Task: estimate the r2SCAN result for NiIrSi2 (Pmn21).
Answer: cell parameter a 3.449 Å, lattice parameter b 5.230 Å, unit-cell edge length c 5.889 Å, theoretical density 9.601 g/cc, nearest-neighbor distance averaged over all atoms 2.351 Å and minimum interatomic distance 2.345 Å

Task: estimate the PBEsol result for Pb4SnSe5 (I4/mmm).
Answer: cell parameter a 4.293 Å and unit-cell edge length c 30.36 Å

Task: estimate the PBEsol result for BaTa3O6 (R3m).
Answer: cell parameter a 12.18 Å and unit-cell edge length c 2.850 Å

Task: estimate the PBE result for zirconium-site hafnium (HfZr) (site 1 of 2) in Zr4WC5 (R-3m) (1 in 16).
Answer: cell parameter a 3.275 Å, unit-cell edge length c 40.09 Å, average distance from the impurity site to the 6 nearest atoms 2.317 Å and change in cell volume per atom -0.106 %

Q: What does r2SCAN give for phosphorus-site germanium (GeP) (next to 4 In) in In2GaP3 (P3m1) (16.7% Ge)?
A: The cell parameter a is 4.053 Å, the unit-cell edge length c is 10.24 Å, the average distance from the impurity site to the 4 nearest atoms is 2.656 Å and the change in cell volume per atom is 1.733 %.

Task: estimate the PBE+D3(BJ) result for MoSSe (P3m1).
Answer: cell parameter a 3.210 Å and unit-cell edge length c 24.75 Å
Measurements on MoSSe (P3m1) find a = 3.25 Å (film, 1 layer, 13 K, STM height profile).

Task: estimate the LDA result for Cs2ClI (R-3m).
Answer: cell parameter a 4.977 Å and unit-cell edge length c 24.71 Å

Task: estimate the PBE+D3(BJ) result for TaSnS4 (P2/m).
Answer: cell parameter a 5.629 Å, lattice parameter b 3.503 Å, unit-cell edge length c 6.473 Å, theoretical density 5.568 g/cc, nearest-neighbor distance averaged over all atoms 2.489 Å and conventional unit cell angle β 91.03 °

Task: estimate the r2SCAN result for ZrTiO4 (zirconium titanate) (C2/m).
Answer: cell parameter a 12.74 Å, lattice parameter b 3.871 Å, unit-cell edge length c 6.794 Å, theoretical density 4.211 g/cc, nearest-neighbor distance averaged over all atoms 1.912 Å and conventional unit cell angle β 107.1 °
Experiment gives ZrTiO4 (orthorhombic, Pbcn) a density of 5.15 g/cm³ (theoretical density from unit cell).

Task: estimate the PBE result for Pb substituting for Sr in cubic SrTiO3 (Pm-3m) (1 in 8).
Answer: cell parameter a 3.942 Å, average distance from the impurity site to the 12 nearest atoms 2.811 Å and change in cell volume per atom 0.287 %

Q: What does PBEsol give for HfTiCN (P3m1)?
A: The cell parameter a is 3.073 Å, the unit-cell edge length c is 5.267 Å, the theoretical density is 9.728 g/cc, the nearest-neighbor distance averaged over all atoms is 2.187 Å and the average distance between Ti and its 6 nearest neighbours is 2.174 Å.

Task: estimate the PBE result for Cd3Hg2Te5 (Cm).
Answer: cell parameter a 8.128 Å, lattice parameter b 4.694 Å and unit-cell edge length c 19.35 Å

Q: What does r2SCAN give for beta-disilver telluride (P21/c)?
A: The cell parameter a is 8.002 Å, the lattice parameter b is 4.499 Å and the unit-cell edge length c is 9.055 Å.
Experimentally, Ag2Te (P21/c) has a = 8.162, b = 4.467, c = 8.973 Å (monoclinic beta phase, P21/c setting, on the paper's own axes).

Task: estimate the r2SCAN result for Sb substituting for Ge (site 6 of 6) in SnSi2Ge3 (Cm) (1 in 18).
Answer: cell parameter a 13.42 Å, lattice parameter b 4.085 Å, unit-cell edge length c 11.52 Å, average distance from the impurity site to the 4 nearest atoms 2.616 Å and change in cell volume per atom 1.255 %

Task: estimate the PBEsol result for Bi substituting for Te (site 1 of 2) in Mg3STe2 (P3m1) (1 in 8).
Answer: cell parameter a 4.321 Å, unit-cell edge length c 10.96 Å, average distance from the impurity site to the 4 nearest atoms 2.820 Å and change in cell volume per atom 0.351 %

Q: What does PBE give for W substituting for Ti (next to 4 C and 2 N) in Ti5C2N3 (C2/m) (1 in 15)?
A: The cell parameter a is 10.04 Å, the lattice parameter b is 3.025 Å, the unit-cell edge length c is 7.432 Å, the average distance from the impurity site to the 6 nearest atoms is 2.159 Å and the change in cell volume per atom is 0.192 %.

Q: What does PBE give for Y2O3 (R-3c)?
A: The cell parameter a is 5.805 Å, the unit-cell edge length c is 15.19 Å, the theoretical density is 5.075 g/cc, the nearest-neighbor distance averaged over all atoms is 2.245 Å and the average distance between Y and its 6 nearest neighbours is 2.305 Å.
As measured, Y2O3 (Ia-3) has a density of 5.01 g/cm³ (298 K).

Q: What does r2SCAN give for wurtzite-stannite AZTS?
A: The cell parameter a is 7.716 Å, the lattice parameter b is 7.169 Å and the unit-cell edge length c is 6.642 Å.

Q: What does PBE give for oxygen-site chlorine (ClO) (next to 2 Ir and 1 Ru) in TiRuIr2O8 (Pmmm) (1 in 16)?
A: The cell parameter a is 3.168 Å, the lattice parameter b is 6.690 Å, the unit-cell edge length c is 6.413 Å, the average distance from the impurity site to the 3 nearest atoms is 2.210 Å and the change in cell volume per atom is 4.838 %.

Q: What does PBE give for Te substituting for Se (site 3 of 4) in MgZn4SSe4 (Cm) (1 in 12)?
A: The cell parameter a is 7.043 Å, the lattice parameter b is 4.066 Å, the unit-cell edge length c is 16.86 Å, the average distance from the impurity site to the 4 nearest atoms is 2.684 Å and the change in cell volume per atom is 1.653 %.

Q: What does PBE give for carbon-site boron (BC) (next to 4 Hf, 1 Nb and 1 Ta) in HfTaNbC3 (I4mm) (6.67% B)?
A: The cell parameter a is 3.214 Å, the unit-cell edge length c is 13.60 Å, the average distance from the impurity site to the 6 nearest atoms is 2.291 Å and the change in cell volume per atom is 0.603 %.

Task: estimate the PBE result for aluminum at a substitutional site (AlRu) in fcc elemental ruthenium (1 in 27).
Answer: cell parameter a 3.812 Å, average distance from the impurity site to the 12 nearest atoms 2.742 Å and change in cell volume per atom 0.319 %

Task: estimate the r2SCAN result for Ga substituting for Zn in ScZnInO4 (R3m) (1 in 4).
Answer: cell parameter a 3.419 Å, unit-cell edge length c 26.55 Å, average distance from the impurity site to the 4 nearest atoms 1.913 Å and change in cell volume per atom 0.796 %

Task: estimate the PBE result for BaCu2Ga (R-3m).
Answer: cell parameter a 4.341 Å, unit-cell edge length c 17.16 Å, theoretical density 5.943 g/cc, nearest-neighbor distance averaged over all atoms 2.699 Å and minimum interatomic distance 2.530 Å

Task: estimate the r2SCAN result for Na2SeO4 (disodium selenate) (Fddd).
Answer: cell parameter a 6.085 Å, lattice parameter b 10.07 Å and unit-cell edge length c 12.54 Å
Measurements on it find a = 6.099, b = 10.163, c = 12.59 Å (diffraction, on the paper's own axes).

Q: What does PBEsol give for Nb2Cr2CN (P4mm)?
A: The cell parameter a is 3.037 Å, the unit-cell edge length c is 7.214 Å, the theoretical density is 7.883 g/cc, the nearest-neighbor distance averaged over all atoms is 2.041 Å and the minimum interatomic distance is 1.972 Å.

Task: estimate the PBEsol result for Bi2ScAlO6 (R3).
Answer: cell parameter a 5.536 Å, unit-cell edge length c 13.78 Å, theoretical density 7.978 g/cc, nearest-neighbor distance averaged over all atoms 2.019 Å and average distance between Bi and its 6 nearest neighbours 2.405 Å

Q: What does PBE+D3(BJ) give for tellurium-site bismuth (BiTe) in Pt2SSe2Te (Pm) (1 in 4)?
A: The cell parameter a is 4.973 Å, the lattice parameter b is 3.794 Å, the unit-cell edge length c is 6.568 Å, the average distance from the impurity site to the 3 nearest atoms is 2.743 Å and the change in cell volume per atom is 1.128 %.

Q: What does PBEsol give for Ba2TiSnO6 (P4/mmm)?
A: The cell parameter a is 5.723 Å, the unit-cell edge length c is 4.067 Å, the theoretical density is 6.698 g/cc, the nearest-neighbor distance averaged over all atoms is 2.166 Å and the average distance between Ba and its 12 nearest neighbours is 2.867 Å.

Task: estimate the PBEsol result for lithium-site magnesium (MgLi) (site 2 of 2) in Li2TaNbO6 (R3) (1 in 8).
Answer: cell parameter a 5.153 Å, unit-cell edge length c 13.82 Å, average distance from the impurity site to the 6 nearest atoms 2.112 Å and change in cell volume per atom 1.002 %

Q: What does PBEsol give for sulfur-site chlorine (ClS) (site 2 of 3) in Zn5S3Se2 (Cm) (1 in 9)?
A: The cell parameter a is 6.754 Å, the lattice parameter b is 3.899 Å, the unit-cell edge length c is 16.07 Å, the average distance from the impurity site to the 4 nearest atoms is 2.559 Å and the change in cell volume per atom is 2.542 %.

Q: What does r2SCAN give for Ba3Ac (P63/mmc)?
A: The cell parameter a is 8.730 Å and the unit-cell edge length c is 7.018 Å.